We ran the study of doping limits (r2SCAN, against HSE06's band edges) on cubic ordered Mg0.75Zn0.25S (P-43m, no. 215) and found that its n-type Fermi-level pinning position below the conduction band edge is 0.00 eV and its p-type doping limit above the VBM is 0.39 eV.
When low-temperature LaIr2Si2 is calculated with r²SCAN, the mean atomic volume is 17.6 A^3/atom. When it is measured, the volume is 17.18 Å³/atom (diffraction).
We ran r²SCAN on Ta3Te2 (I4/mmm) and found that its bulk elastic modulus is 53 GPa.
We ran r2SCANh on lakargiite (calcium zirconium oxide) and found that its mean atomic volume is 12.8 A^3/atom. In the lab, it shows a volume of 12.87 Å³/atom (diffraction).
We ran r²SCAN on tetragonal Ir-Ga-Al compound IrGa4Al (I4/mcm, no. 140) and found that its calculated density is 8.30 g/cm^3, its decomposition energy (negative if stable) is 20 meV per atom, its E_coh is 4.03 eV atom⁻¹ and its density of states at the Fermi level is 0.39 per eV per atom.
When orthorhombic Fe-Co-Ga compound FeCo6Ga5 (Cmmm, no. 65) is calculated with r²SCAN, the spin polarization of the current (negative for minority spin) is 0.00 %, the minimum directional plasma frequency is 1.27 eV, the largest principal value of the plasma frequency tensor is 4.76 eV, the resistivity scaling figure of merit ρ_0 × λ is 16.4 10⁻¹⁶ Ω m², the minimum ρλ over the transport axes is 10.0 10⁻¹⁶ Ω m² and the ρλ along the worst axis is 105.0 10⁻¹⁶ Ω m².
When hexagonal Hf-Co-Ga compound HfCoGa (P-62m, no. 189) is calculated with r²SCAN, the spin polarization of the current (negative for minority spin) is 11 %, the minimum directional plasma frequency is 2.20 eV, the largest principal value of the plasma frequency tensor is 3.26 eV, the resistivity scaling figure of merit ρ_0 × λ is 21.2 10⁻¹⁶ Ω m², the minimum ρλ over the transport axes is 15.8 10⁻¹⁶ Ω m² and the ρλ along the worst axis is 25.5 10⁻¹⁶ Ω m².
When a (10-14)-oriented surface of trigonal nickel vanadium oxide (Ni2V4O9) (P-3c1, no. 165) is calculated with r2SCAN+rVV10, the surface energy is 1.40 J m-2.
When Ba4CoRe2O12 (R-3m) is calculated with r²SCAN, the theoretical direct gap E_g^dir is 1.00 eV.
When triclinic Y-Fe-Ru compound Y3Fe2Ru4 (P-1, no. 2) is calculated with r²SCAN, the mean atomic volume is 17.4 A^3/atom.
We ran PET-MAD on a (201)-oriented surface of orthorhombic titanium niobium carbide (TiNb3C4) (Cmmm, no. 65) and found that its adsorption energy of intact H2O from a machine-learned potential, with geometries optimized by the same potential is -0.61 eV.
We ran r²SCAN on a (032)-oriented triclinic Be8Sn7CAs12P4 surface (P1, no. 1) (remark: may be polar) and found that its surface energy is 0.80 J m-2.
We ran r²SCAN on tetragonal Sc2AsSe (I4_1/amd, no. 141) and found that its mean atomic volume is 20.4 A^3/atom.
When MgPd5Bi (P4/mmm) is calculated with r²SCAN, the mean atomic volume is 17.4 A^3/atom.
When Na2VO3 (Pnma) is calculated with HSE06, the theoretical direct gap E_g^dir is 3.67 eV.
We ran r2SCAN+rVV10 on NaYbSe2 (R-3m) and found that its mean atomic volume is 24.6 A^3/atom. In the lab, it shows a volume of 24.67 Å³/atom (298 K, diffraction).
We ran r²SCAN on HfTaCN (P4/mmm) and found that its calculated density is 14.08 g/cm^3, its E_coh is 7.92 eV atom⁻¹ and its density of states at the Fermi level is 0.31 per eV per atom.
When triclinic ErSbO4 (P-1, no. 2) is calculated with the study of doping limits (r2SCAN, against HSE06's band edges), the n-type Fermi-level pinning position below the conduction band edge is 0.05 eV and the p-type doping limit above the VBM is 1.66 eV.
We ran r2SCAN+rVV10 on NiAl31Bi16Sb16 (C2) and found that its ΔH_f is -0.08 eV atom⁻¹.
When the (001) surface of Bi2HgSe4 (C2/m) is calculated with r2SCAN+rVV10, the semilocal EA is 4.29 eV and the semi-local DFT ionization potential (IP) is 5.19 eV.
We ran r²SCAN on a (100)-oriented surface of orthorhombic yttrium platinum silicide (Y3Pt4Si4) (Immm, no. 71) and found that its surface energy is 1.51 J m-2.
We ran a search for hops corrected in HSE06 (with a learned potential, which alone relaxed some or all structures) on monoclinic strontium iron tantalum oxide (Sr2FeTaO6) (P2_1/c, no. 14) (remark: here with no correction for the supercell's size) and found that its HSE06-calculated migration energy E_m for 3D diffusion of H_i is 0.359 eV.
We ran PBEsol on orthorhombic scandium aluminum carbide (Sc3AlC4) (Immm, no. 71) and found that its magnetization M is 0.00 Bohr magnetons per atom.
When BaV2O6 (C222) is calculated with HSEsol, the mean atomic volume is 15.3 A^3/atom.
When triclinic nickel aluminum tungsten oxide (NiAlW2O8) (P1, no. 1) is calculated with r2SCAN+U, the maximum atomic magnetic moment μ_max is 1.66 Bohr magnetons, the μ_0M_s is 0.00 T and the energy change from FM to the most stable non-FM ordering is -38 meV per magnetic atom.
When a (10-10)-oriented hexagonal Sc4GeN3 surface (P6_3/mmc, no. 194) is calculated with RPBE, the O adsorption energy (RPBE) is -1.055 eV.
When rhombohedral rubidium lithium tantalum oxide (RbLi6TaO6) (R-3m, no. 166) is calculated with r2SCAN+rVV10, the ΔH_f is -2.41 eV atom⁻¹.
We ran PET-MAD on orthorhombic vanadium carbide (V3C2) (Cmcm, no. 63) (temperature: 1600) and found that its maximum minus minimum axial CTE (300–1600 K, uMLIP MD) is 6.0 ppm/K.
We ran r²SCAN on cubic Pt-In compound PtIn2 (Fm-3m, no. 225) and found that its calculated density is 10.74 g/cm^3, its decomposition energy (negative if stable) is -51 meV per atom, its E_coh is 4.09 eV atom⁻¹ and its density of states at the Fermi level is 0.37 per eV per atom. In the lab, it shows a density of 10.94 g/cm³ (damiaoite).
When triclinic W-Al compound W11Al4 (P-1, no. 2) is calculated with r²SCAN, the bulk elastic modulus is 244 GPa.
We ran a fit to the RPA's screening (on r2SCAN's bands) on monoclinic mercury cadmium telluride (HgCd2Te3) (Cc, no. 9) and found that its screening wave vector is 1.12 Å⁻¹.
We ran r2SCAN+rVV10 on the (0001) surface of hexagonal Y2O2S (P-3m1) and found that its semi-local DFT ionization potential (IP) is 5.67 eV and its semilocal EA is 2.25 eV.